Rb4PdPtC4 (space group C2/m), +4.5% shear strain between [010] and [100] | HSE06@PBE | theoretical lowest direct bandgap: 2.170 eV
Zr₂TiS₃Se₃, two-dimensional structure | LDA (VWN) | theoretical lowest direct bandgap: 0.635 eV
SnZnS₂ (space group P4mm, tetragonal), external pressure of 2 GPa | PBE+D3(BJ) | cell volume per atom: 21.1 Å^3/atom
NbS (space group F-43m, cubic) | GFN1-xTB (tight binding) | DOS near EF (about ±0.2 eV): 5.025 states/eV per atom | avg. Fermi velocity vF: 0.632 10⁵ m/s
CrPb₂O₅ (space group C2/m, monoclinic) | DFT (PBEsol) | theoretical band gap: 1.60 eV; vs experiment: CrPb2O5 (C2/m): band gap 2.4 eV (film, spectral photoconductivity)
wurtzite CdS (space group P6₃mc, hexagonal), +1% (0001) biaxial strain | DFT (PBEsol) | strain along the (0001) plane normal: -0.959 %
CeNi₂SiGe (space group I4mm, tetragonal), +3.38% [001]/[110] shear strain | DFT (PBE) | mean distance to the closest neighbouring atom: 2.476 Å | shortest Ni nearest-neighbour distance: 2.314 Å | longest Ni bond length in the first coordination shell: 2.403 Å
LaRu₂Cd₂B (space group P4/mmm, tetragonal) | PET-MAD-S 1.6 (machine-learned potential) | softest optical mode frequency at q = 0 (negative if unstable): 52.72 cm-1
GaAlPSb (space group Pmm2, orthorhombic), cell parameters taken from GaAlAsSb | hybrid DFT (HSE06) (remark: doubtful: the step to a band edge, which was taken from another method's bands, may not hold here) | theoretical band gap: 0.82 eV
defect chalcopyrite HgGa₂Se₄, (110) in-plane biaxial strain of -3%, no out-of-plane cell relaxation | PBE+D3(BJ) | electron band mass: 0.11 m0
hexagonal CsMgCl₃ (space group P6₃/mmc, hexagonal) | r2SCAN+D3(BJ) | theoretical band gap: 5.90 eV; vs experiment: band gap 8.5 eV
Pt₄SiGe₃ (space group Pm, monoclinic), +0.5% (010) biaxial strain | MACE-MPA-0 (machine-learned potential) | strain energy: 0.403 meV atom⁻¹ | ⟨σ∥⟩ (tension positive): 0.779 GPa
B₂NP (space group P-6m2, hexagonal) | rev-vdW-DF2 | cell volume per atom: 12.2 Å^3/atom
dhcp Al (space group P63/mmc) | DFT (r2SCAN) (remark: doubtful) | electronic density of states at the Fermi level N(EF): 0.356 states/eV per atom | avg. Fermi velocity vF: 12.37 10⁵ m/s
GaS (space group R3m) | PBE+D3(BJ) | direction-averaged hole mass mh (harmonic mean): 0.400 m0
CoRuNiSi₆ (space group P3m1, trigonal) | MACE-MPA-0 (machine-learned potential) | shear modulus (VRH average): 33.62 GPa | polycrystalline Young's modulus (Hill): 94.54 GPa | elastic tensor component C11: 210.2 GPa | elastic tensor component C12: 138.3 GPa | elastic tensor component C13: 142.0 GPa | elastic tensor component C33: 251.6 GPa
HfSi₃O₈ (space group P2/m, monoclinic) | RPBE (remark: doubtful: it includes the strain energy of another functional's geometry) | ΔEf: -2.38 eV per atom
Ca2TiSnO6 (space group P4/mmm) | rigid-ion Morse (force field) | bulk elastic modulus: 168 GPa
rock salt HgSe | MS2 | DOS near EF (about ±0.2 eV): 0.493 states/eV per atom | avg. Fermi velocity vF: 6.644 10⁵ m/s
Ir7Pt (space group Cmmm), +2.4% biaxial strain in the (010) plane | rSCAN | theoretical band gap: 0.00 eV
PbO, two-dimensional structure, uniaxial strain εyy = -1.2%, y in-plane and ⊥ shortest lattice vector | DFT (PBE) | ionization potential (IP): 4.72 eV
Cu2Au (space group P63/mmc), at 6 GPa | DFT-LDA | theoretical band gap: 0.00 eV
Lu₂AsPO₈ (space group I-4m2, tetragonal) | SCAN | theoretical band gap: 4.79 eV
Ho₃FeB₇ (space group Cmcm, orthorhombic) | DFT (PBE) | ΔEf: -0.62 eV per atom